First-principles data

Crystal & Symmetry & Case & measured & Method & Remark & Result \\
\hline
Al$_3$InBP$_5$ & Cm, No. 8 & - & - & vdW-DF-C09 & doubtful: the cell and its end members may not have kept one structure & In$_4$BP$_5$–Al$_4$BP$_5$ mixing energy (Cm endmembers as reference) 3.557 meV atom⁻¹ \\
antifluorite Li2Se & Fm-3m & neutral Se vacancy, 48-atom cell & - & GGA-PBE & - & calculated largest gap near E$_F$ 1.578 eV; calculated ε(lowest unoccupied) − ε(highest occupied) 1.234 eV \\
ordered BiTe$_{0.5}$Se$_{0.5}$ & R-3m, No. 166 & (11-20) facet, 7.0 Å film & - & PBEsol+D3 & - & DOS within ~0.2 eV of E$_F$ 0.617 states/eV per atom \\
ferroelectric orthorhombic ZrO$_2$ & - & (100) facet, 10.4 Å film & ZrO2 (phase not stated): electron affinity = 2.07 eV & GGA-PBE & - & conduction band minimum below the vacuum level 3.6 eV \\
ordered Ga$_{0.5}$Al$_{0.5}$N & R3m, No. 160 & (11-20) facet, 7.8 Å film & - & HSE06@PBE & - & calculated smallest direct gap 3.205 eV \\
2H-GaCuO$_2$ & P6$_3$/mmc, No. 194 & V$_{\mathrm{O}}^{×}$ defect, 32-atom cell & GaCuO2 (Pna21): optical gap = 1.47 eV (at an unstated temperature, by diffuse reflectance, on a powder) & r²SCAN & - & calculated largest gap near E$_F$ 1.663 eV; calculated ε(lowest unoccupied) − ε(highest occupied) 1.663 eV \\
GeSb$_2$Se$_4$ & R3m, No. 160 & atomically thin sheet, 1 layer & - & revPBE & doubtful & E$_{vac}$ − E$_{VBM}$ 4.9 eV \\
fcc Ti & - & (110) facet, 5.7 Å film & Ti (P63/mmc): work function = 4.33 eV & GGA-PBEsol & - & work function φ 3.4 eV \\